First-principles data

- trigonal LiNbO₃: hybrid DFT (HSE06) computed largest E_g near the Fermi energy 5.029 eV, computed highest occupied to lowest unoccupied eigenvalue gap 5.029 eV; vs measured: optical gap 3.79 eV
- monoclinic yttrium scandium gallium nitride (YSc₂Ga₃N₆) (C2/m, No. 12): DSH computed largest E_g near the Fermi energy 2.870 eV, computed highest occupied to lowest unoccupied eigenvalue gap 2.870 eV
- monoclinic TeSe₂ (C2, No. 5), neutral Te interstitial, 24 atoms per supercell: HSE06+D3(BJ) computed largest E_g near the Fermi energy 0.910 eV, computed highest occupied to lowest unoccupied eigenvalue gap 0.910 eV
- cubic SiC₂N₄ (Pn3̄m, No. 224), Ga substitutional on C, substitution level 1/16: r2SCAN+rVV10 computed largest E_g near the Fermi energy 3.814 eV
- rhombohedral rubidium gold fluoride (RbAuF₆) (R3̄, No. 148), neutral F interstitial, 24 atoms per supercell: hybrid DFT (HSE06) computed largest E_g near the Fermi energy 3.870 eV, computed highest occupied to lowest unoccupied eigenvalue gap 3.870 eV, cell spin magnetic moment 1 μ_B, largest atomic spin magnetic moment 0.764 μ_B
- monoclinic sodium zirconium vanadium fluoride (NaZr₂VF₁₁) (C2/m, No. 12): LC-ωPBE (remark: doubtful) computed largest E_g near the Fermi energy 9.030 eV
- monoclinic GeSi₂C₃ (Cm, No. 8): hybrid DFT (HSE06) computed largest E_g near the Fermi energy 1.143 eV, computed highest occupied to lowest unoccupied eigenvalue gap 1.143 eV
- rhombohedral calcium nickel oxide (Ca₄NiO₆) (R3̄c, No. 167), Co substitutional on Ni, substitution level 1/4: DFT (r2SCAN) (remark: doubtful: the run may have ended in a false, metastable or unconverged electronic or spin state) computed largest E_g near the Fermi energy 1.073 eV, computed highest occupied to lowest unoccupied eigenvalue gap 0.000 eV
- orthorhombic SrLaAuSTe₂ (Cmcm, No. 63), neutral vacant Au site, 36 atoms per supercell: hybrid DFT (HSE06) computed largest E_g near the Fermi energy 1.418 eV, computed highest occupied to lowest unoccupied eigenvalue gap 0.000 eV
- CaMgSbI, sheet: sX-LDA computed largest E_g near the Fermi energy 1.826 eV, computed highest occupied to lowest unoccupied eigenvalue gap 1.826 eV
- Ti2VO6 (P42/mnm), neutral Ti-on-V antisite, 36-atom cell: DFT (r2SCAN) (remark: doubtful: the cells may be in different spin or electronic states, so their differences needn't come from the stated change) computed largest E_g near the Fermi energy 1.062 eV, computed highest occupied to lowest unoccupied eigenvalue gap 0.030 eV
- tetragonal barium calcium titanium hydride (BaCa₂Ti₂H₁₄) (I4/mmm, No. 139): AM05 computed largest E_g near the Fermi energy 1.417 eV, computed highest occupied to lowest unoccupied eigenvalue gap 1.417 eV
- ordered W₀.₂₅Mo₀.₇₅SeTe, sheet: HSEsol computed largest E_g near the Fermi energy 1.796 eV, computed highest occupied to lowest unoccupied eigenvalue gap 1.796 eV
- trigonal Mg₂SiO₄ (P3̄m1, No. 164): HISS computed largest E_g near the Fermi energy 7.917 eV, computed highest occupied to lowest unoccupied eigenvalue gap 7.917 eV; vs measured: Mg2SiO4 (forsterite, Pnma): band gap 7.8 eV
- orthorhombic Zr₂TiGeO₈ (C222, No. 21), Nb substitutional on Ti, substitution level 1/4: DD-r2SCANH (remark: doubtful: the result may owe much to the strain of another method's geometry) computed largest E_g near the Fermi energy 3.638 eV, computed highest occupied to lowest unoccupied eigenvalue gap 1.109 eV
- monoclinic ordered W₀.₅Mo₀.₅S₁.₂₅Se₀.₇₅ (Cm, No. 8), Sb substitutional on S (site 5 of 5), Sb doping level: 10%: DD-RSH-CAM (remark: doubtful: a hybrid seldom loses a moment, so this one has probably kept a false state from its start) computed largest E_g near the Fermi energy 1.056 eV, computed highest occupied to lowest unoccupied eigenvalue gap 0.000 eV, cell spin magnetic moment 0.000 μ_B, largest atomic spin magnetic moment 0.002 μ_B
- orthorhombic sodium thallium iodide (Na₄TlI₅) (Immm, No. 71), Cd substitutional on Na (site 1 of 2), substitution level 1/12: DFT (PBEsol) computed largest E_g near the Fermi energy 1.369 eV, computed highest occupied to lowest unoccupied eigenvalue gap 0.168 eV
- SrAuO2 (C2/m): MS-PBEl computed largest E_g near the Fermi energy 1.907 eV, computed highest occupied to lowest unoccupied eigenvalue gap 1.907 eV
- rhombohedral HfGe₃Si₂N₈ (R3m, No. 160), neutral vacant Ge site, 28 atoms per supercell: HISS computed largest E_g near the Fermi energy 3.048 eV, computed highest occupied to lowest unoccupied eigenvalue gap 3.048 eV
- orthorhombic ruthenium lead oxide (RuPb₃O₆) (Cmc2₁, No. 36), neutral interstitial H, 40 atoms per supercell: r2SCANh computed largest E_g near the Fermi energy 0.692 eV, computed highest occupied to lowest unoccupied eigenvalue gap 0.692 eV, cell spin magnetic moment 7 μ_B, largest atomic spin magnetic moment 0.922 μ_B
- O1-NiO₂ (P3̄m1, No. 164), Zn substitutional on Ni, Zn doping level: 16.7%: evGW0@r2SCAN computed largest E_g near the Fermi energy 1.155 eV, computed highest occupied to lowest unoccupied eigenvalue gap 0.763 eV
- cubic SrTiO₃ (Pm3̄m, No. 221): vdW-DF-cx computed largest E_g near the Fermi energy 1.837 eV, computed highest occupied to lowest unoccupied eigenvalue gap 1.837 eV; vs measured: band gap 3.2 eV (powder, photoelectrochemical photocurrent spectrum)
- CdZn3S2Te2 (R3m), Ga substituting for Zn (next to 1 S and 3 Te), 1 in 12: hybrid DFT (HSE06) computed largest E_g near the Fermi energy 0.526 eV, computed highest occupied to lowest unoccupied eigenvalue gap 0.000 eV
- WZ InP, As substitutional on P, substitution level 1/18: hybrid DFT (HSE06) computed largest E_g near the Fermi energy 1.361 eV, computed highest occupied to lowest unoccupied eigenvalue gap 1.361 eV; vs measured: InP (P63mc): band gap 1.42 eV (nanostructure, 300 K, photoluminescence)
- MgZn7O8 (C2/m): HISS computed largest E_g near the Fermi energy 4.068 eV, computed highest occupied to lowest unoccupied eigenvalue gap 4.068 eV
- Mg3N2 (Ia-3): M08-SO computed largest E_g near the Fermi energy 5.376 eV, computed highest occupied to lowest unoccupied eigenvalue gap 5.376 eV; vs measured: band gap 2.8 eV (anti-bixbyite)
- monoclinic Rb₂SiS₃ (C2/m, No. 12): r2SCAN+rVV10 computed largest E_g near the Fermi energy 3.212 eV, computed highest occupied to lowest unoccupied eigenvalue gap 3.212 eV
- rhombohedral magnesium aluminum selenide (Mg₃Al₂Se₆) (R3, No. 146), Cu substitutional on Mg, substitution level 1/9: hybrid DFT (HSE06) computed largest E_g near the Fermi energy 1.882 eV, computed highest occupied to lowest unoccupied eigenvalue gap 1.231 eV, cell spin magnetic moment 1 μ_B, largest atomic spin magnetic moment 0.320 μ_B
- tetragonal ordered Hf₀.₂₅Zr₀.₇₅O₂ (P4̄m2, No. 115), Y substitutional on Zr (site 1 of 2), Y doping level: 8.33%: DFT (r2SCAN) computed largest E_g near the Fermi energy 4.707 eV, computed highest occupied to lowest unoccupied eigenvalue gap 0.000 eV
- Pb2SnSe2Te (P3m1), neutral Se-on-Te antisite, 24-atom cell: HISS+SOC computed largest E_g near the Fermi energy 0.332 eV, computed highest occupied to lowest unoccupied eigenvalue gap 0.332 eV
- Sn4GeTe5 (C2/m), neutral Sn vacancy (site 2 of 2), 30-atom cell: DFT (r2SCAN) computed largest E_g near the Fermi energy 0.491 eV, computed highest occupied to lowest unoccupied eigenvalue gap 0.000 eV
- β-MgMoO4 (C2/m), Zn substituting for Mg (site 2 of 2), 1 in 4: DSH computed largest E_g near the Fermi energy 6.771 eV, computed highest occupied to lowest unoccupied eigenvalue gap 6.771 eV; vs measured: MgMoO4 (C2/m): optical gap 4.97 eV (the energy at which the edge's Urbach tails converge, from 100 to 500 K, by optical absorption, on a single crystal)